Calculated properties

Crystal; Symmetry; Method; Remark; Enthalpy of formation [eV/atom]; experiment
ZrAg2CdS4; I-4; AM05; doubtful: it includes the strain energy of another functional's geometry; -0.63; -
Mg4SSe2Te; Pmm2; MS0; -; -1.31; -
TaB2 (tantalum diboride); P63/mmc; r2SCAN-L; -; -0.65; TaB2 (hexagonal, P6/mmm): formation enthalpy -52 kcal/mol
GeGaSbSe; P3m1; BEEF-vdW; -; -0.24; -
Mg4CdS2Te3; Cm; SOGGA; -; -0.84; -
Si3GeTe4I4; P1; r2SCAN+D3(BJ); -; -0.31; -
antifluorite distrontium silicide; -; DFT (PBEsol); -; -0.35; Sr2Si (Pnma): formation enthalpy -119.1 kJ/mol (powder, 298 K, Knudsen effusion mass spectrometry and weight loss)
FeAsTe; P21/c; MACE-MPA-0 (machine-learned potential); -; -0.23; -
RhAlI6; C2; r2SCAN+D3(BJ); -; -0.82; -
HgRb4P2; R-3m; PBEsol+D3(BJ); -; -0.42; -
InLaOTe2; Aem2; DFT (PBEsol); -; -1.60; -
GaYSe3; P3m1; mBEEF; doubtful: it includes the strain energy of another functional's geometry; -1.29; -
Al3Rh4Ti; I4/mmm; r2SCAN meta-GGA; -; -1.11; -
ordered MnS0.25Te0.75; R3m; DFT-LDA; "not the ground state; doubtful: it includes the strain energy of another functional's geometry"; 0.36; -
PbH2CdO2Cl2; P3m1; rev-vdW-DF2; -; -1.19; -
RhWTaTi; F-43m; DFT-LDA; -; -0.38; -